According to r2SCAN+D4, ScOI in Pmmn has a density of 4.48 g/cm³ and an energy above competing phases of 23 meV/atom.
According to r²SCAN, KSr2Nb3O10 in Cmcm has a computed band gap of 2.00 eV.
At the r²SCAN level, HoPd5Ge in P4/mmm shows a density of 10.97 g/cm³, an energy above competing phases of -26 meV/atom and a states at Fermi level of 0.15 per eV per atom.
At the HSE level, LiYSn in P63mc shows a density of 5.14 g/cm³.
At the HSE level, Mg2ScTaO6 in R3 shows a computed least direct gap of 6.26 eV.
According to r²SCAN, zircon-type YVO4 has a static dielectric constant of 11.2. In experiments on it, the static permittivity is 11.03 (polycrystal, microwave TE01δ resonator).
According to r2SCAN+rVV10, Cs2NiF6 in Fm-3m has a volume of 18.8 Å³ per atom.
According to r²SCAN, CaPtAl2 in Cmcm has a volume of 20.0 Å³ per atom.
At the r²SCAN level, CaTeO4 in Pbcn shows a volume of 13.8 Å³ per atom. Experimentally, CaTeO4 (Pna21) has a volume of 16.87 Å³/atom (293 K, diffraction).
According to GGA-PBEsol, Ba5Zn3Al2Bi in P-6m2 has a density of 5.64 g/cm³ and a states at Fermi level of 0.54 per eV per atom.
According to r²SCAN, Y2Zn3P4 in P21/m has a volume of 20.0 Å³ per atom.
At the r2SCAN+rVV10 level, BaPdAs2 in Cmcm shows a density of 7.03 g/cm³, an energy above competing phases of -27 meV/atom, a cohesive energy of 4.14 eV/atom and a states at Fermi level of 0.30 per eV per atom.
According to GGA-PBEsol, CeSi2 in P6/mmm has a resistivity at 300 K of a square wire 8 nm wide of 21.6 μΩ cm.
At the DD-r2SCANH with spin-orbit coupling level, Cs2SiAsP in P-1 shows an excess of the least direct gap over the band gap by DD-r2SCANH of 0.38 eV.
According to HSE, KNa2BN2 in I4/mmm has a computed least direct gap of 3.57 eV.
According to r²SCAN, La2PSe in R-3m has a resistivity at 300 K of 21.3 μΩ cm.
According to r²SCAN, Li3Pt2 in R-3m has a resistivity at 300 K of 4.8 μΩ cm.
According to PBEsol with the coupling to phonons, CaZn in Cmcm has a Sommerfeld coefficient γ of 5.63 mJ/(mol K²).
At the PBEsol with the coupling to phonons level, SrCu2Ga in R-3m shows a Sommerfeld coefficient γ of 6.20 mJ/(mol K²).
At the Boltzmann equation in PET-MAD, on a structure that the potential relaxed and DFT didn't level, R-Nb2O5 in C2/m (temperature: 300) shows a mean lattice thermal conductivity at 300 K by the Boltzmann equation in a learned potential of 7.91 W/(m K), a lattice thermal conductivity in its best direction at 300 K by the Boltzmann equation in a learned potential of 9.65 W/(m K), a lattice thermal conductivity in its worst direction at 300 K by the Boltzmann equation in a learned potential of 4.87 W/(m K), a ratio of the best direction's lattice thermal conductivity to the worst's at 300 K by the Boltzmann equation in a learned potential of 1.98, a mean lattice thermal conductivity with one isotope of each element at 300 K by the Boltzmann equation in a learned potential of 7.91 W/(m K) and a mean width of the phonons, as a share of their frequency, at 300 K by the Boltzmann equation in a learned potential of 3.1 %. Measurements on Nb2O5 (amorphous) find a thermal conductivity of 1.1 W/(m K) (film, 298 K, after heating to 500 C, picosecond thermoreflectance).
At the a learned potential, which relaxed it where DFT didn't level, Li6CaMg2Cu in R-3m shows a volume, as a learned potential alone relaxes it of 21.13 Å³ per atom, a formation energy, as a learned potential alone relaxes it of 0.007 eV per atom and an energy above rivals, as a learned potential alone relaxes it of 53 meV per atom.
At the PBEsol, from the optical spectrum level, SrGa7P in I4mm (wavelength: 532, thickness: 10) shows a plasma energy of the free electrons of 4.80 eV.
At the HSE level, NbS2Cl2 in P-1 shows a computed least direct gap of 2.55 eV.
At the r2SCAN+rVV10 level, RbCl5 in Cm shows a formation energy of -0.88 eV per atom.